Simulation summary

HISS+SOC predicts that Ta3MoN2 [#156] (+1.5% isotropic strain within the (0001) plane) has a volume of 13.0 Å³ per atom.
MACE-MPA-0 (machine-learned potential) gives Nb2GeO6 [#15] a volume of 13.3 Å³ per atom.
PET-OMAD-S (machine-learned potential) gives CdHg4SeTe4 [#44] a volume of 33.4 Å³ per atom.
TPSS gives VZrCN [#160] (+0.5% [0001] uniaxial strain) a volume of 10.7 Å³ per atom.
MS-B86bl predicts that Ti2NbSb [#123] has a volume of 18.1 Å³ per atom.
HSE06 predicts that CuAuSn6 [R-3] has a volume of 24.4 Å³ per atom.
When SiO2 (C2221) is measured, the volume is 15.08 Å³/atom (diffraction). PBEsol gives orthorhombic tridymite (SiO2) [C2221] a volume of 15.3 Å³ per atom.
PBEsol gives GdNbO4 [#15] (-2% [010] uniaxial strain) a volume of 12.3 Å³ per atom.
PBEsol gives Cr3Al2B2 [#65] (-1% isotropic strain within the (001) plane) (remark: not the ground state) a volume of 10.3 Å³ per atom.
r2SCAN+rVV10 predicts that Ag3BiO4 [#121] has a volume of 17.0 Å³ per atom.
SevenNet-l3i5 (machine-learned potential) gives Au8In2SnPbSb4 [#65] a volume of 24.4 Å³ per atom.
r2SCAN gives ReNiSn [#216] a volume of 17.1 Å³ per atom.